Ge2N2O in Cmc2_1, uniaxial strain ε = -1.5% along [100]; DFT (PBEsol); volume: 13.8 Å³ per atom; vs experiment: unstrained Ge2N2O (Cmc21): volume = 13.68 Å³/atom (diffraction)
CrSiO3 in Pmma; HSE06 hybrid DFT (remark: not the ground state); magnetic moment: 0.80 μB per atom
C30H20 in P-1; r2SCAN+D3(BJ) (remark: doubtful: the cell isn't fully relaxed); volume: 9.6 Å³ per atom
Sr3C in Cmme, P = 0.5 GPa; N12; volume: 34.5 Å³ per atom